Boltzmann equation in r2SCAN+rVV10 gives Cd₃S₄Zn (I4̄2m, #121) a ratio of coherence conductivity κc to total lattice thermal conductivity κL at 300 K (BTE with the r2SCAN functional) of 1.09 %, a lattice thermal conductivity anisotropy ratio κ_max/κ_min at 300 K (BTE, r2SCAN) of 1.07, a worst-direction phonon thermal conductivity kph at 300 K (Boltzmann transport, r2SCAN) of 7.72 W/m·K, a mean ratio of phonon line width to phonon frequency at 300 K (DFT-BTE, r2SCAN) of 0.91 % and an average lattice thermal conductivity at 300 K (r2SCAN+rVV10) of 8.1 W/m·K. Boltzmann equation in r2SCAN gives SrGa2O4 (P63) a ratio of coherence conductivity κc to total lattice thermal conductivity κL at 300 K (BTE with the r2SCAN functional) of 54.88 %, a κph anisotropy (most conductive over least conductive direction) at T = 300 K in r2SCAN of 1.06, a r2SCAN phonon thermal conductivity κph in the direction of poorest heat conduction at 300 K of 1.05 W/m·K, a mean phonon Γ/ω (r2SCAN, 300 K) of 4.4 % and a mean κ_lat at T = 300 K obtained by solving the phonon Boltzmann equation with r2SCAN force constants of 1.07 W/m·K. Boltzmann equation in r2SCAN+rVV10 predicts that BiS₃Sc (R3c, #161) has a ratio of coherence conductivity κc to total lattice thermal conductivity κL at 300 K (BTE with the r2SCAN functional) of 13.85 %, a lattice thermal conductivity anisotropy ratio κ_max/κ_min at 300 K (BTE, r2SCAN) of 1.25, a worst-direction phonon thermal conductivity kph at 300 K (Boltzmann transport, r2SCAN) of 2.40 W/m·K, a mean ratio of phonon line width to phonon frequency at 300 K (DFT-BTE, r2SCAN) of 3.41 % and a mean κ_lat at T = 300 K obtained by solving the phonon Boltzmann equation with r2SCAN force constants of 2.60 W/m·K. Boltzmann equation in r2SCAN+rVV10 gives AlCu₂GaSe₄ (I4̄, #82) a ratio of coherence conductivity κc to total lattice thermal conductivity κL at 300 K (BTE with the r2SCAN functional) of 1.00 %, a lattice thermal conductivity anisotropy ratio κ_max/κ_min at 300 K (BTE, r2SCAN) of 1.04, a worst-direction phonon thermal conductivity kph at 300 K (Boltzmann transport, r2SCAN) of 7.30 W/m·K, a mean ratio of phonon line width to phonon frequency at 300 K (DFT-BTE, r2SCAN) of 1.60 % and a mean κ_lat at T = 300 K obtained by solving the phonon Boltzmann equation with r2SCAN force constants of 7.49 W/m·K. Boltzmann equation in r2SCAN gives O₃SiSr (P1̄, #2) a ratio of coherence conductivity κc to total lattice thermal conductivity κL at 300 K (BTE with the r2SCAN functional) of 12.87 %, a lattice thermal conductivity anisotropy ratio κ_max/κ_min at 300 K (BTE, r2SCAN) of 1.71, a r2SCAN phonon thermal conductivity κph in the direction of poorest heat conduction at 300 K of 1.84 W/m·K, a mean ratio of phonon line width to phonon frequency at 300 K (DFT-BTE, r2SCAN) of 2.16 % and a mean κ_lat at T = 300 K obtained by solving the phonon Boltzmann equation with r2SCAN force constants of 2.43 W/m·K. Boltzmann equation in r2SCAN predicts that As₄Be₂GeSi (I4̄, #82) has a ratio of coherence conductivity κc to total lattice thermal conductivity κL at 300 K (BTE with the r2SCAN functional) of 0.08 %, a lattice thermal conductivity anisotropy ratio κ_max/κ_min at 300 K (BTE, r2SCAN) of 1.05, a worst-direction phonon thermal conductivity kph at 300 K (Boltzmann transport, r2SCAN) of 56.18 W/m·K, a mean ratio of phonon line width to phonon frequency at 300 K (DFT-BTE, r2SCAN) of 0.27 % and a mean κ_lat at T = 300 K obtained by solving the phonon Boltzmann equation with r2SCAN force constants of 58.17 W/m·K. Boltzmann equation in r2SCAN predicts that AgCuHgSnTe₄ (I4̄, #82) has a ratio of coherence conductivity κc to total lattice thermal conductivity κL at 300 K (BTE with the r2SCAN functional) of 4.60 % and a mean ratio of phonon line width to phonon frequency at 300 K (DFT-BTE, r2SCAN) of 4.13 %. Boltzmann equation in r2SCAN gives BiCa₂K₃O₆ (C2/m, #12) a ratio of coherence conductivity κc to total lattice thermal conductivity κL at 300 K (BTE with the r2SCAN functional) of 4.77 %, a lattice thermal conductivity anisotropy ratio κ_max/κ_min at 300 K (BTE, r2SCAN) of 1.29, a r2SCAN phonon thermal conductivity κph in the direction of poorest heat conduction at 300 K of 3.96 W/m·K, a mean ratio of phonon line width to phonon frequency at 300 K (DFT-BTE, r2SCAN) of 2.00 % and a mean κ_lat at T = 300 K obtained by solving the phonon Boltzmann equation with r2SCAN force constants of 4.51 W/m·K. Boltzmann equation in r2SCAN predicts that Al₂Cu₂SSe₃ (C2, #5) has a ratio of coherence conductivity κc to total lattice thermal conductivity κL at 300 K (BTE with the r2SCAN functional) of 1.68 %, a lattice thermal conductivity anisotropy ratio κ_max/κ_min at 300 K (BTE, r2SCAN) of 1.09, a worst-direction phonon thermal conductivity kph at 300 K (Boltzmann transport, r2SCAN) of 5.50 W/m·K, a mean ratio of phonon line width to phonon frequency at 300 K (DFT-BTE, r2SCAN) of 2.38 % and a κl,avg at T = 300 K (r²SCAN) of 5.71 W/m·K. Boltzmann equation in r2SCAN gives Sm2(CN2)3 (C2/m) a ratio of coherence conductivity κc to total lattice thermal conductivity κL at 300 K (BTE with the r2SCAN functional) of 2.59 %, a lattice thermal conductivity anisotropy ratio κ_max/κ_min at 300 K (BTE, r2SCAN) of 1.97, a worst-direction phonon thermal conductivity kph at 300 K (Boltzmann transport, r2SCAN) of 5.73 W/m·K, a mean phonon Γ/ω (r2SCAN, 300 K) of 1.8 % and a κl,avg at T = 300 K (r²SCAN) of 8.01 W/m·K. Boltzmann equation in r2SCAN predicts that Bi₂Mg₂Sr (P3̄m1, #164) has a ratio of coherence conductivity κc to total lattice thermal conductivity κL at 300 K (BTE with the r2SCAN functional) of 0.91 %, a lattice thermal conductivity anisotropy ratio κ_max/κ_min at 300 K (BTE, r2SCAN) of 1.07, a worst-direction phonon thermal conductivity kph at 300 K (Boltzmann transport, r2SCAN) of 4.97 W/m·K, a mean phonon Γ/ω (r2SCAN, 300 K) of 0.9 % and a κl,avg at T = 300 K (r²SCAN) of 5.2 W/m·K. Boltzmann equation in r2SCAN+rVV10 predicts that BrSTb (P2₁/c, #14) has a ratio of coherence conductivity κc to total lattice thermal conductivity κL at 300 K (BTE with the r2SCAN functional) of 7.00 %, a lattice thermal conductivity anisotropy κ_max/κ_min at 300 K (dispersion-corrected r2SCAN) of 1.69, a vdW-corrected r2SCAN phonon thermal conductivity κph in the direction of poorest heat conduction at 300 K of 1.61 W/m·K, a mode-averaged phonon linewidth normalized by frequency at 300 K in r2SCAN with van der Waals corrections of 2.0 % and a mean κ_lat at T = 300 K obtained by solving the phonon Boltzmann equation with r2SCAN force constants of 2.25 W/m·K. Boltzmann equation in r2SCAN+rVV10 gives NdCdAsO (P4/nmm) a ratio of coherence conductivity κc to total lattice thermal conductivity κL at 300 K (BTE with the r2SCAN functional) of 2.88 %, a lattice thermal conductivity anisotropy ratio κ_max/κ_min at 300 K (BTE, r2SCAN) of 2.02, a worst-direction phonon thermal conductivity kph at 300 K (Boltzmann transport, r2SCAN) of 2.38 W/m·K, a mean ratio of phonon line width to phonon frequency at 300 K (DFT-BTE, r2SCAN) of 2.25 % and an average lattice thermal conductivity at 300 K (r2SCAN+rVV10) of 4 W/m·K. Boltzmann equation in r2SCAN predicts that AlGaN₂ (P3m1, #156) has a ratio of coherence conductivity κc to total lattice thermal conductivity κL at 300 K (BTE with the r2SCAN functional) of 0.00 %, a lattice thermal conductivity anisotropy ratio κ_max/κ_min at 300 K (BTE, r2SCAN) of 1.61, a worst-direction phonon thermal conductivity kph at 300 K (Boltzmann transport, r2SCAN) of 132.65 W/m·K, a mean ratio of phonon line width to phonon frequency at 300 K (DFT-BTE, r2SCAN) of 0.30 % and a κl,avg at T = 300 K (r²SCAN) of 186.33 W/m·K. Boltzmann equation in r2SCAN+rVV10 predicts that Cd4TeS3 (R3m) has a ratio of coherence conductivity κc to total lattice thermal conductivity κL at 300 K (BTE with the r2SCAN functional) of 2.68 %, a lattice thermal conductivity anisotropy ratio κ_max/κ_min at 300 K (BTE, r2SCAN) of 1.58, a worst-direction phonon thermal conductivity kph at 300 K (Boltzmann transport, r2SCAN) of 2.70 W/m·K, a mean ratio of phonon line width to phonon frequency at 300 K (DFT-BTE, r2SCAN) of 1.80 % and an average lattice thermal conductivity at 300 K (r2SCAN+rVV10) of 3.74 W/m·K. Boltzmann equation in r2SCAN gives spinel O₄Sc₂Zn a ratio of coherence conductivity κc to total lattice thermal conductivity κL at 300 K (BTE with the r2SCAN functional) of 3.56 %, a lattice thermal conductivity anisotropy ratio κ_max/κ_min at 300 K (BTE, r2SCAN) of 1.00, a worst-direction phonon thermal conductivity kph at 300 K (Boltzmann transport, r2SCAN) of 15.26 W/m·K, a mean ratio of phonon line width to phonon frequency at 300 K (DFT-BTE, r2SCAN) of 1.76 %, a mean κ_lat at T = 300 K obtained by solving the phonon Boltzmann equation with r2SCAN force constants of 15.26 W/m·K and an average lattice thermal conductivity at 300 K for a grain size of 20 nm (r2SCAN) of 4.64 W/m·K. Boltzmann equation in r2SCAN+rVV10 gives BCa₃O₃P (P6₃/mmc, #194) a ratio of coherence conductivity κc to total lattice thermal conductivity κL at 300 K (BTE with the r2SCAN functional) of 8.29 %, a lattice thermal conductivity anisotropy ratio κ_max/κ_min at 300 K (BTE, r2SCAN) of 1.13, a worst-direction phonon thermal conductivity kph at 300 K (Boltzmann transport, r2SCAN) of 3.62 W/m·K, a mean ratio of phonon line width to phonon frequency at 300 K (DFT-BTE, r2SCAN) of 2.19 % and a mean κ_lat at T = 300 K obtained by solving the phonon Boltzmann equation with r2SCAN force constants of 3.78 W/m·K. Boltzmann equation in r2SCAN predicts that antiperovskite Li3OBr (Pm-3m) has a ratio of coherence conductivity κc to total lattice thermal conductivity κL at 300 K (BTE with the r2SCAN functional) of 7.74 %, a lattice thermal conductivity anisotropy ratio κ_max/κ_min at 300 K (BTE, r2SCAN) of 1.00, a worst-direction phonon thermal conductivity kph at 300 K (Boltzmann transport, r2SCAN) of 5.11 W/m·K, a mean ratio of phonon line width to phonon frequency at 300 K (DFT-BTE, r2SCAN) of 4.06 % and a κl,avg at T = 300 K (r²SCAN) of 5.11 W/m·K. Boltzmann equation in r2SCAN predicts that InO₄V-III has a ratio of coherence conductivity κc to total lattice thermal conductivity κL at 300 K (BTE with the r2SCAN functional) of 1.80 %, a κph anisotropy (most conductive over least conductive direction) at T = 300 K in r2SCAN of 1.61, a r2SCAN phonon thermal conductivity κph in the direction of poorest heat conduction at 300 K of 9.25 W/m·K, a mean phonon Γ/ω (r2SCAN, 300 K) of 1.5 % and a mean κ_lat at T = 300 K obtained by solving the phonon Boltzmann equation with r2SCAN force constants of 11.85 W/m·K. Boltzmann equation in r2SCAN+rVV10 predicts that monoclinic GaTe has a ratio of coherence conductivity κc to total lattice thermal conductivity κL at 300 K (BTE with the r2SCAN functional) of 0.89 %, a lattice thermal conductivity anisotropy ratio κ_max/κ_min at 300 K (BTE, r2SCAN) of 8.83, a worst-direction phonon thermal conductivity kph at 300 K (Boltzmann transport, r2SCAN) of 1.16 W/m·K, a mean ratio of phonon line width to phonon frequency at 300 K (DFT-BTE, r2SCAN) of 0.82 % and an average lattice thermal conductivity at 300 K (r2SCAN+rVV10) of 5.38 W/m·K. Experiment gives it a thermal conductivity of 8 W/(m K) (single crystal, 300 K, laser flash). Boltzmann equation in r2SCAN gives In₆MoO₁₂ (R3̄, #148) a ratio of coherence conductivity κc to total lattice thermal conductivity κL at 300 K (BTE with the r2SCAN functional) of 33.97 %, a lattice thermal conductivity anisotropy ratio κ_max/κ_min at 300 K (BTE, r2SCAN) of 1.22, a worst-direction phonon thermal conductivity kph at 300 K (Boltzmann transport, r2SCAN) of 2.06 W/m·K, a mean ratio of phonon line width to phonon frequency at 300 K (DFT-BTE, r2SCAN) of 5.90 % and a κl,avg at T = 300 K (r²SCAN) of 2.22 W/m·K. Boltzmann equation in r2SCAN+rVV10 predicts that Ag2In2SeS3 (C2) has a ratio of coherence conductivity κc to total lattice thermal conductivity κL at 300 K (BTE with the r2SCAN functional) of 22.20 %, a lattice thermal conductivity anisotropy ratio κ_max/κ_min at 300 K (BTE, r2SCAN) of 1.43, a worst-direction phonon thermal conductivity kph at 300 K (Boltzmann transport, r2SCAN) of 0.44 W/m·K, a mean ratio of phonon line width to phonon frequency at 300 K (DFT-BTE, r2SCAN) of 4.82 % and a mean κ_lat at T = 300 K obtained by solving the phonon Boltzmann equation with r2SCAN force constants of 0.53 W/m·K. Boltzmann equation in r2SCAN+rVV10 predicts that chalcopyrite As₂CdSi has a ratio of coherence conductivity κc to total lattice thermal conductivity κL at 300 K (BTE with the r2SCAN functional) of 1.52 %, a lattice thermal conductivity anisotropy ratio κ_max/κ_min at 300 K (BTE, r2SCAN) of 1.16, a worst-direction phonon thermal conductivity kph at 300 K (Boltzmann transport, r2SCAN) of 6.81 W/m·K, a mean ratio of phonon line width to phonon frequency at 300 K (DFT-BTE, r2SCAN) of 1.02 % and a mean κ_lat at T = 300 K obtained by solving the phonon Boltzmann equation with r2SCAN force constants of 7.53 W/m·K. Boltzmann equation in r2SCAN+rVV10 gives CdSe₅Zn₄ (I4̄m2, #119) a ratio of coherence conductivity κc to total lattice thermal conductivity κL at 300 K (BTE with the r2SCAN functional) of 2.09 %, a lattice thermal conductivity anisotropy ratio κ_max/κ_min at 300 K (BTE, r2SCAN) of 1.62, a worst-direction phonon thermal conductivity kph at 300 K (Boltzmann transport, r2SCAN) of 5.03 W/m·K, a mean ratio of phonon line width to phonon frequency at 300 K (DFT-BTE, r2SCAN) of 1.47 % and an average lattice thermal conductivity at 300 K (r2SCAN+rVV10) of 7.09 W/m·K. Boltzmann equation in r2SCAN gives Ag₂GaInSe₄ (I4̄, #82) a ratio of coherence conductivity κc to total lattice thermal conductivity κL at 300 K (BTE with the r2SCAN functional) of 16.74 %, a lattice thermal conductivity anisotropy ratio κ_max/κ_min at 300 K (BTE, r2SCAN) of 1.10, a worst-direction phonon thermal conductivity kph at 300 K (Boltzmann transport, r2SCAN) of 0.63 W/m·K, a mean ratio of phonon line width to phonon frequency at 300 K (DFT-BTE, r2SCAN) of 5.87 % and a mean κ_lat at T = 300 K obtained by solving the phonon Boltzmann equation with r2SCAN force constants of 0.67 W/m·K. Boltzmann equation in r2SCAN+rVV10 gives ErIO (P4/nmm, #129) a ratio of coherence conductivity κc to total lattice thermal conductivity κL at 300 K (BTE with the r2SCAN functional) of 1.54 %, a lattice thermal conductivity anisotropy ratio κ_max/κ_min at 300 K (BTE, r2SCAN) of 13.45, a worst-direction phonon thermal conductivity kph at 300 K (Boltzmann transport, r2SCAN) of 0.68 W/m·K, a mean ratio of phonon line width to phonon frequency at 300 K (DFT-BTE, r2SCAN) of 1.59 % and an average lattice thermal conductivity at 300 K (r2SCAN+rVV10) of 6.28 W/m·K. Boltzmann equation in r2SCAN gives Rb₂S₄Te (C2/m, #12) a ratio of coherence conductivity κc to total lattice thermal conductivity κL at 300 K (BTE with the r2SCAN functional) of 14.43 %, a lattice thermal conductivity anisotropy ratio κ_max/κ_min at 300 K (BTE, r2SCAN) of 2.66, a worst-direction phonon thermal conductivity kph at 300 K (Boltzmann transport, r2SCAN) of 0.59 W/m·K, a mean ratio of phonon line width to phonon frequency at 300 K (DFT-BTE, r2SCAN) of 5.21 % and a κl,avg at T = 300 K (r²SCAN) of 0.985 W/m·K. Boltzmann equation in r2SCAN gives baddeleyite-type FOSc a ratio of coherence conductivity κc to total lattice thermal conductivity κL at 300 K (BTE with the r2SCAN functional) of 6.96 %, a κph anisotropy (most conductive over least conductive direction) at T = 300 K in r2SCAN of 1.45, a r2SCAN phonon thermal conductivity κph in the direction of poorest heat conduction at 300 K of 6.48 W/m·K, a mean phonon Γ/ω (r2SCAN, 300 K) of 1.9 % and a mean κ_lat at T = 300 K obtained by solving the phonon Boltzmann equation with r2SCAN force constants of 8.02 W/m·K. Boltzmann equation in r2SCAN predicts that Ga2SnTe (I-42d) has a ratio of coherence conductivity κc to total lattice thermal conductivity κL at 300 K (BTE with the r2SCAN functional) of 1.00 %, a lattice thermal conductivity anisotropy ratio κ_max/κ_min at 300 K (BTE, r2SCAN) of 1.12, a worst-direction phonon thermal conductivity kph at 300 K (Boltzmann transport, r2SCAN) of 8.24 W/m·K, a mean ratio of phonon line width to phonon frequency at 300 K (DFT-BTE, r2SCAN) of 1.10 % and a κl,avg at T = 300 K (r²SCAN) of 8.9 W/m·K. Boltzmann equation in r2SCAN gives In₂K₂O₆Pb (C2/m, #12) a ratio of coherence conductivity κc to total lattice thermal conductivity κL at 300 K (BTE with the r2SCAN functional) of 6.34 %, a lattice thermal conductivity anisotropy ratio κ_max/κ_min at 300 K (BTE, r2SCAN) of 2.84, a worst-direction phonon thermal conductivity kph at 300 K (Boltzmann transport, r2SCAN) of 2.14 W/m·K, a mean ratio of phonon line width to phonon frequency at 300 K (DFT-BTE, r2SCAN) of 2.29 % and a mean κ_lat at T = 300 K obtained by solving the phonon Boltzmann equation with r2SCAN force constants of 4.67 W/m·K. Boltzmann equation in r2SCAN gives SrAl2O4 (P21) a ratio of coherence conductivity κc to total lattice thermal conductivity κL at 300 K (BTE with the r2SCAN functional) of 20.46 %, a lattice thermal conductivity anisotropy ratio κ_max/κ_min at 300 K (BTE, r2SCAN) of 1.15, a worst-direction phonon thermal conductivity kph at 300 K (Boltzmann transport, r2SCAN) of 2.51 W/m·K, a mean ratio of phonon line width to phonon frequency at 300 K (DFT-BTE, r2SCAN) of 2.25 % and a κl,avg at T = 300 K (r²SCAN) of 2.73 W/m·K. Boltzmann equation in r2SCAN+rVV10 gives Ga₄HgSb₄Te (R3m, #160) a ratio of coherence conductivity κc to total lattice thermal conductivity κL at 300 K (BTE with the r2SCAN functional) of 3.00 %, a worst-direction phonon thermal conductivity kph at 300 K (Boltzmann transport, r2SCAN) of 1.02 W/m·K, a mean ratio of phonon line width to phonon frequency at 300 K (DFT-BTE, r2SCAN) of 2.80 % and a mean κ_lat at T = 300 K obtained by solving the phonon Boltzmann equation with r2SCAN force constants of 3.12 W/m·K.